Simulation summary

## Ca3 Mo2 O7 (Cc, No. 9)
r2SCAN+U+rVV10 results
remark: without scattering by spins
lattice thermal conductivity along the a axis at 300 K from the Boltzmann transport equation with r2SCAN+U: 4.41 W/m-K
κ_lat,b (300 K, BTE, r²SCAN+U): 5.17 W/m-K
κ_L along c at 300 K (r2SCAN+U, phonon BTE): 5.81 W/m-K
κ_l,avg (300 K, isotopically pure, BTE, r²SCAN+U): 5.17 W/m-K
r2SCAN+U Boltzmann-transport lattice thermal conductivity κ_l along the highest-κ direction at 300 K: 5.82 W/m-K

## O7 Sn2 Sr3 (Cmc21, No. 36)
r2SCAN meta-GGA results
mean atomic volume: 14.2 Å3/atom
observed: O7 Sn2 Sr3 (Cmcm): volume 14.12 Å³/atom (diffraction)

## F1 O2 Rb1 Se1 (P21/m, No. 11)
HSE06 hybrid DFT results
calculated minimum vertical gap between the valence and conduction bands: 4.86 eV

## Ag2 Cu1 Fe1 O4 (P2/m, No. 10)
r2SCAN+U results
largest local moment: 3.99 μB
magnetization: 0.00 T
FM stabilisation energy against the most favourable competing order: -16 meV per magnetic atom